- YSc6AlN8 in C2/m: DFT-PBEsol (remark: doubtful: the gap is so narrow that the bands may be crossed or inverted) calculated lowest direct bandgap 0.126 eV
- BaPbZr2O6 in Amm2, -1.2% biaxial strain in the (001) plane: WC calculated lowest direct bandgap 3.302 eV
- rhombohedral perovskite cesium germanium bromide: GW (G0W0@PBE) calculated lowest direct bandgap 1.049 eV
- SiO2 in C2/c, -1.5% uniaxial strain along [100]: HSE06@PBE calculated lowest direct bandgap 7.668 eV; vs expt.: unstrained SiO2 (P42/mnm): optical gap = 8.75 eV (single crystal, 290 K, optical absorption threshold)